Computed values

I (Immm, No. 71) / r2SCAN+rVV10 / average volume per atom: 40.2 Å³/atom; vs lab value: I (Cmce): volume = 41.15 Å³/atom (100 K, diffraction)
Ag7S2Te2 (C2/m, No. 12) / DFT-r2SCAN / electronic DOS at the Fermi energy: 0.41 per eV per atom
CrFeMgO4 (P4_122, No. 91) / r2SCAN+U / magnetic moment at the Fe site: 4.01 μ_B / magnetic moment at the Cr site: -2.45 μ_B
LaTaRu2 (P4/mmm) / DFT-r2SCAN / absorptive part of the interband relative permittivity at 0.5 eV: 35 / absorptive part of the interband relative permittivity at 0.75 eV: 39 / absorptive part of the interband relative permittivity at 1 eV: 44 / absorptive part of the interband relative permittivity at 1.25 eV: 36 / absorptive part of the interband relative permittivity at 1.5 eV: 30 / absorptive part of the interband relative permittivity at 2 eV: 24